GGA-PBEsol gives LiAg₂Ge (Fm-3m, no. 225) a density of states within about 0.2 eV of the Fermi energy of 0.254 states/eV per atom and a mean Fermi speed of 9.823 10⁵ m/s. HSE06@PBE predicts that a two-dimensional (2D) nanosheet of WSeTe (P-3m1, no. 164) (2 layers thick) has a theoretical energy band gap of 1.58 eV. GGA-PBE gives N-site C (site 1 of 2) in beta-silicon nitride (1 out of 16) a unit-cell edge length a of 7.723 Å, a cell length c of 2.920 Å, a mean dopant–neighbour distance over the 3 closest atoms of 1.824 Å and a relative change in volume per atom of 1.448 %. PBE+D4 gives ordered ZnS₀.₅Te₀.₅ (R3m, no. 160) a theoretical largest gap near E_F of 0.323 eV and a theoretical energy gap between occupied and unoccupied states of 0.323 eV. When ZnS0.5Te0.5 (alloy) is measured, the band gap is 2.36 eV. LDA gives CaSn (Cmcm, no. 63) an average volume per atom of 28.1 Å³ per atom. GGA-PBEsol gives nickel oxide (R-3m, no. 166) a theoretical largest gap near E_F of 0.735 eV and a theoretical energy gap between occupied and unoccupied states of 0.735 eV. When it is measured, the band gap is 3.5 eV (4 K, optical reflectivity). SCAN gives SnPtSe₄ (C2/m, no. 12) (remark: doubtful: the k-points may have missed a band edge, or a crossing of bands) a theoretical minimum direct band gap of 0.736 eV. GGA-PBEsol predicts that a thin film exposing the (100) face of ordered Ba₀.₈Sr₀.₂ (t_film ≈ 11 Å, surface ∥ parent {210}_cubic, outermost Ba → La) has a density of states within about 0.2 eV of the Fermi energy of 1.739 states/eV per atom.